Simulation summary

We ran TPSS on beta-AlPt and found that its volume is 14.6 Å³ per atom.
We ran DFT-LDA on SrCu2As2 (space group P-3m1) and found that its density of states within about 0.2 eV of the Fermi level is 0.683 states/eV per atom.
We ran rev-vdW-DF2 on SnMoTe4 (space group P2/m) and found that its density of states within about 0.2 eV of the Fermi level is 0.662 states/eV per atom.
When Fe3Co3Cd2C2 (space group P4mm) is calculated with DFT (PBEsol), the energy of formation is 0.08 eV per atom.
We ran MACE-MPA-0 (machine-learned potential) on CoPt3Ge2Si2 (space group Pm) and found that its energy of formation is -0.54 eV per atom.
We ran r²SCAN+D3(BJ) on In3Ga3S2Se4 (space group Cm) and found that its lattice constant a is 16.66 Å, its lattice constant b is 3.814 Å, its lattice constant c is 12.02 Å, its density is 4.942 g/cm³, its mean distance to the nearest neighbour is 2.472 Å and its β of the conventional cell is 124.8 °.
When CaCd2As2 (space group P-3m1) (+1.5% biaxial strain in the (0001) plane) is calculated with DFT (PBE), the volume is 25.3 Å³ per atom. When unstrained CaCd2As2 (P-3m1) is measured, the volume is 23.99 Å³/atom (diffraction).
When Mn$_2$SeTe (space group P$\bar{4}$m2) is calculated with LAK (remark: not the ground state), the net moment is 2.50 μB per atom.
We ran DFT-LDA on B31 NiSi and found that its volume is 11.5 Å³ per atom. When it is measured, the volume is 12.15 Å³/atom (diffraction).
We ran DFT (PBE) on PdPtSn$_8$ (space group C222) and found that its energy of formation is -0.26 eV per atom.
When Al$_2$O$_6$SrTi (space group P$\bar{3}$m1) is calculated with DFT (PBE), the density is 4.079 g/cm³, the mean distance to the nearest neighbour is 1.917 Å, the lattice constant a is 3.421 Å, the lattice constant c is 11.47 Å and the mean distance from the Ti site to its 8 nearest neighbours is 2.122 Å.
We ran SCAN on GeSeTh (space group I4/mmm) ([100] axis strained uniaxially by +1.2%) and found that its computed band gap is 0.00 eV.
When I$_6$Li$_3$Mo (space group Fm$\bar{3}$m) (pressure: 15 GPa) is calculated with DFT-LDA, the computed band gap is 0.00 eV.
When AlGa$_3$O$_6$ (space group R3) ((10$\bar{1}$0) biaxial strain, ε = -1.6%) is calculated with GFN1-xTB (tight binding), the energy relative to the unstrained cell is 3.438 meV/atom and the mean in-plane stress, positive in tension is -3.441 GPa.
We ran DFT (PBEsol) on Co2RuAl (space group Fm-3m) and found that its energy of formation is -0.13 eV per atom.
When baddeleyite-type O$_2$Ti (space group P2$_1$/c) ((001) biaxial strain, ε = +0.8%) is calculated with DFT (PBEsol), the longest distance from O to its first shell of neighbours is 2.203 Å and the strain normal to the (001) plane is -0.604 %.